Calculated properties

formula, symmetry, case, method, remark, largest local magnetic moment (spin contribution) [μB], experiment
rhodochrosite (MnCO3), -, -, r2SCAN, -, 4.563, "ordered moment = 5 μB (calcite, for Mn)"
GeCr2VSe6, R3, -, HSE03, -, 3.132, -
Mn2ZrWO8 (010) surface, Cmmm, 7.0 Å thick film, HSEsol, not the ground state, 3.502, -
antifluorite K2OsBr6, -, -, HSEsol, -, 1.536, -
ZnCrAlS4, Imma, -, r2SCAN+rVV10, -, 2.859, -
Sr2FeO3, Immm, "neutral krypton at an interstitial site, 30 atoms/cell", r2SCAN, -, 3.482, -
TlFeBr4, Pnna, -, PBEsol, not the ground state, 3.637, -
TlCrOsO6, P312, -, LDA, "doubtful: the moment doesn't fit the electron count, so bands are partly filled on this k-mesh", 1.415, -
CaCrF6, R-3, -, N12, -, 1.828, -
NaTl2MnCl6, I4/m, -, r2SCAN+rVV10, -, 3.732, -
Li2MgCoF6, R3, -, r2SCAN, -, 2.691, -
GeS2, P42/nmc, "In substituting for Ge, 1 in 18", TASK, -, 0.062, -
CsVI3 (10-10) surface, P63/mmc, 6.9 Å thick film, mBEEF, not the ground state, 2.703, -
PuPt, Cmcm, "(001) surface, 4.2 Å film", PBEsol, "doubtful: differences from other cells or methods may come from unequal k-meshes, smearings or other settings", 4.873, -
monoclinic Gd2O3, C2/m, -, r2SCAN, -, 6.754, -
Cd2Mn3O8 (110) surface, C2/m, 10.0 Å thick film, PBEsol, not the ground state, 2.561, -
V2AgO6, P-1, "(100) surface, 13.8 Å film", HSE06, -, 0.537, -
Ni2PtF8, -, "(001) film, about 8 Å thick (on the ordered crystal's own axes), with H for the outermost F", r2SCAN, -, 1.772, -
RbNa2NiO2, I4/mmm, "(100) surface, 9.3 Å film", HSE06, -, 0.950, -
triclinic CuWO4, -, -, Hartree-Fock, not the ground state, 0.950, "ordered moment = 0.67 μB (triclinic cuproscheelite, for Cu)"
SrAl4O7, C2/c, "selenium-on-aluminum substitution (site 1 of 2), 1 out of 8", PBEsol, doubtful: the result may have an error that comes from the set-up or the analysis, 0.218, -
Ra2MnF6, P-3m1, "neutral radium vacancy, 27 atoms/cell", PBEsol, doubtful: the cell's symmetry or starting geometry may have kept it from a lower structure, 3.938, -
CoC4N6, P42/mnm, -, vdW-DF-cx, -, 2.461, "CoC4N6 (Pnnm): ordered moment = 2.67 μB (for Co, neutron powder diffraction)"
wolframite-type FeVO4 (001) surface, -, 9.5 Å thick film, TASK, not the ground state, 4.163, -
Fe3GaSn2, P6/mmm, "neutral Ga-on-Fe antisite, 36-atom cell", r2SCAN+rVV10, -, 2.549, -
RbCu2VS4, Ama2, "P substituting for S (next to 2 Cu and 1 V), 1 in 16", PBEsol, doubtful: the result may have an error that comes from the set-up or the analysis, 0.175, -
MnPt4Ni5 (101) surface, P4/m, 9.2 Å thick film, r2SCAN, doubtful: the result may have an error that comes from the set-up or the analysis, 3.990, -
Sn2Cr3Se8, C2/m, -, HSE06, -, 3.441, -
Mn2HfWO8 (010) surface, Cmmm, 10.5 Å thick film, LDA+U, not the ground state, 3.813, -
SrMoF6 (110) surface, I4/m, 8.7 Å thick film, r2SCAN, -, 1.711, -
Mn6Fe5Ge, Cmmm, -, PBEsol, doubtful, 2.006, -
Sr2CuFeO3S, P4/nmm, "(100) surface, 5.8 Å film", HSE03, -, 4.036, -